DFT results

formula & symmetry & system & method & remark & mean atomic volume [Å³/atom] & observed \\
\hline
NaLi2Rh3S6 & R-3 & -0.8% uniaxial strain along [0001] & DFT-HSE06 & - & 16.3 & - \\
Mg2ZnSe2Te & I-4m2 & - & SevenNet-0 (machine-learned potential) & - & 28.0 & - \\
CoPt4Ni3 & I4/mmm & at 1.5 GPa & SevenNet-0 (machine-learned potential) & - & 13.3 & - \\
Nb2WTe6 & #12 & - & r2SCAN+D3(BJ) & - & 26.6 & - \\
In4Se5S3 & #8 & Cm site ordering, fraction of unlike pairs = 44% & HSE06+D3 & - & 25.1 & - \\
CdZn5S6 & #146 & +4.5% axial strain in the [11-20] direction & Stillinger-Weber (force field) & - & 20.9 & - \\
K4InBrCl4 & #8 & ε_biax = -2.4% in the (001) plane & CHGNet 0.3.0 (machine-learned potential) & - & 32.9 & - \\
Sn4GeS4Se6 & P3m1 & - & PET-OMat-S+D3(BJ) (machine-learned potential) & - & 23.7 & - \\
cubic perovskite LaFeO3 & - & - & DFT-PBEsol & doubtful & 11.0 & LaFeO3 (Pnma): volume = 12.10 Å³/atom (50 K, diffraction) \\
In2TeS4 & C2/m & - & DFT (LDA) & - & 23.9 & - \\
ZnIn2SnSb4 & #42 & - & DFT-PBEsol & - & 32.9 & - \\
HgInTeI & P3m1 & -1.6% biaxial strain in the (0001) plane & HSE06+D3 & - & 36.7 & - \\
NiCrF5 & #15 & - & MACE-MPA-0 (machine-learned potential) & - & 12.9 & - \\
TaMo3S8 & #44 & at 3 GPa & rev-vdW-DF2 & - & 17.0 & - \\
MgCdS2 & P4/mmm & at 6 GPa & DFT-PBEsol & - & 17.6 & - \\
Cd5Al2 & #139 & at 2.5 GPa & r2SCAN+SOC & - & 20.3 & - \\